First-principles data

Compound, Space group, System, Theory, Remark, Computed lowest direct band-gap energy E_dir [eV], experiment
MgSiSb2, Pna21, -, DFT (PBE), -, 0.873, -
Pb2ZrSnO6, I4/m, at 8 GPa, DFT (PBEsol), -, 2.322, -
CdCl2, R-3m, -, HSE06 hybrid DFT, -, 4.773, "band gap 6.4 eV (single crystal, near-normal-incidence reflectance)"
monoclinic Al3As4In, Cm, [001] axis strained uniaxially by -1%, HSE06 hybrid DFT, -, 2.136, -
trigonal Cd2MgS2Se, P3m1, -, MS2, -, 1.859, -
wurtzite magnesium sulphide, -, ε_biax = +1.6% in the (0001) plane, GW (G0W0 from PBE), -, 4.885, -
Zr3Hf2O10, I4/mmm, at 1.5 GPa, DFT (PBE), -, 3.509, -
stishovite (silicon dioxide), -, -, PBE0, -, 8.064, "optical gap 8.75 eV (single crystal, 290 K, optical absorption threshold)"
MgSnN2, P3m1, at 5 GPa, HSE06 hybrid DFT, -, 0.903, "MgSnN2 (alloy, Fm-3m) at ambient pressure: band gap 2.3 eV"
rhombohedral CsF2I, R-3m, -, PBE0, -, 4.936, -
hexagonal MoSn2, P6_222, "biaxially strained by +1.6% in the (0001) plane, cell otherwise fixed", HSE06 hybrid DFT, "doubtful: the step to a band edge, which was taken from another method's bands, may not hold here", 0.756, -
orthorhombic Hf3N8Si3, Imm2, -, HSE06@PBE, -, 3.361, -